DFT-HSE06 gives Be$_{2}$TeSe in R3m a theoretical smallest direct gap of 3.23 eV.
r2SCAN+rVV10 gives RbScS$_{2}$ in R$\bar{3}$m a calculated density of 3.37 g/cc, an energy above the lowest-energy combination of other phases of -60 meV per atom and a cohesive energy of 4.82 eV atom⁻¹.
DFT-r2SCAN predicts that TiNbPt$_{8}$ in P$\bar{3}$m1 has a net magnetic moment μ of 0.00 Bohr magnetons per atom.
DFT-r2SCAN gives K2Cu9S7 in Imm2 a net magnetic moment μ of 0.00 Bohr magnetons per atom.
DFT-HSE06 predicts that PbVO$_{3}$Cl in C2/m has a theoretical bandgap energy of 2.68 eV. In experiments on PbVO3Cl (Pnma), the band gap is 2.25 eV (powder, diffuse reflectance).
DFT-r2SCAN predicts that CsAgBeS$_{2}$ in Cmme has a ΔE$_{f}$ of -1.00 eV atom⁻¹.
DFT-r2SCAN predicts that BaSrAl$_{6}$ in Amm2 has a theoretical bandgap energy of 0.00 eV.
DFT-r2SCAN gives the (110) surface of PtCu in Pm-3m a vacuum work function of 5.30 eV.
Our DFT code (r2SCAN) predicts that 46% GaAs-alloyed GaSb:Be (N_Be = 10^19.62 cm⁻³, T$_{growth}$ = 400 °C, anion share = 0.45) (remark: in holes, at the solubility limit) has a log₁₀(doping limit/cm⁻³) of 19.99.
DFT-HSE06 gives PbCuI3 in C2/m a theoretical smallest direct gap of 2.77 eV.
DFT-r2SCAN predicts that SrScB$_{3}$O$_{7}$ in Cmme has a net magnetic moment μ of 0.00 Bohr magnetons per atom.
the study of doping limits (r2SCAN, against HSE06's band edges) gives SbO(AsO$_{4}$) in C2/c a p-type doping limit above the VBM of 1.75 eV and a depth of the n-type pinning level below the bottom of the conduction band of -0.81 eV.
r2SCAN+rVV10 gives TlCl$_{2}$(101) in I4$_{1}$/a an ionization potential (IP) of 6.96 eV.
r2SCAN+D4 predicts that SiTe in R3m has an energy cost of exfoliation per unit area (ΔE$_{exf}$) of 22.8 meV/Å^2 and a non-dispersion part of the exfoliation energy of 11.1 meV/Å^2.
DFT-r2SCAN predicts that HgZr$_{2}$TiS$_{6}$ in P$\bar{3}$m1 has a mean atomic volume of 23.9 A^3/atom.
Our DFT code (r2SCAN) gives ⅔ CH3 + ⅓ CCH on Ge(111) at −1% strain a depth of the valence band maximum below the vacuum level of 3.37 eV.
DFT-PBE gives BaNi2P2 in I4/mmm a mean atomic volume of 18.6 A^3/atom.
r2SCAN+rVV10 predicts that the (211) surface of CaNiH3 in Pm-3m (no spin) has a vacuum work function of 3.10 eV.
DFT-r2SCAN predicts that Rb$_{2}$ScAlGe$_{2}$ in P$\bar{4}$m2 has a mean atomic volume of 29.2 A^3/atom.
DFT-r2SCAN gives TmCuS$_{2}$ in P2/m a calculated density of 6.25 g/cc.
vdW-DF3-opt2 predicts that Bi(IO$_{3}$)$_{2}$Cl in C2 has a net magnetic moment μ of 0.00 Bohr magnetons per atom.
HSE06, with the vacuum from r2SCAN predicts that the (01-12) surface of AuScO2 in R-3m has an IP (HSE06, most stable facet) of 5.45 eV and a HSE06 electron affinity of 2.50 eV.
VASP (PBEsol) predicts that 10^19.2 cm⁻³ Al-doped 4H-SiC from growth at 2200 °C and anion share 1 has a log₁₀ of the free-hole density n$_{h}$ in cm⁻³ of 18.44, a log₁₀ of the solute saturation concentration in cm⁻³ of 20.70 and a chemical-potential supersaturation of -1.21 eV.
VASP (PBEsol) gives a crystal of CuInSe$_{2}$ grown at anion share 1, copper share 0.75 and a temperature of 650 °C, with cadmium doping of 10^20.7 per cm³ a log₁₀ of the free-hole density n$_{h}$ in cm⁻³ of 20.91, an acceptor energy level of 0.0386 eV, a decimal logarithm of the compensation charge density in cm⁻³ of 20.22 and a chemical-potential supersaturation of -0.187 eV.
HSE06+D3 predicts that In$_{2}$TeO$_{6}$ in P321 has a theoretical bandgap energy of 3.35 eV.
VASP (PBEsol with hybrid band edges) predicts that GaSb, doped with 10^17.4 cm⁻³ Cd, grown at 600 °C with anion share 0.5 (remark: in holes, at the solubility limit) has a log₁₀(doping limit/cm⁻³) of 19.65.
DFT-PBEsol predicts that Sc$_{2}$Rh$_{5}$B$_{2}$Sb in P4/mbm has a mean atomic volume of 13.6 A^3/atom.
the study of a defect (r2SCAN, against HSE06's band edges) predicts that interstitial H in BeAl$_{2}$S$_{4}$ in Fd$\bar{3}$m has a defect formation energy at mid-gap under the most favorable growth conditions of 1.77 eV.
DFT-r2SCAN gives α-NaOH in Cmcm a ΔE$_{f}$ of -1.43 eV atom⁻¹. In experiments on NaOH (Cmcm), the formation enthalpy is -425 kJ/mol, or -1.47 eV/atom (rhombic, 298 K).
BEEF-vdW gives PrPdCu$_{4}$ in F$\bar{4}$3m a mean atomic volume of 16.1 A^3/atom.
Our DFT code (PBE-D3) gives SiHMe(N1CCC1)2, 150 °C a surface reaction energy on oxide of -0.64 eV, a log₁₀ of the oxide selectivity S$_{oxide}$ of 7.19, a log10 of the exposure required to coat the hole, in Pa·s of 2.34 and a log10 of the fractional coverage of the slower surface of -6.66.
DFT-PBE predicts that TaMo (B$_{2}$) evaluated at 0.5 on the Mo-richness scale has a mean work function of 4.24 eV.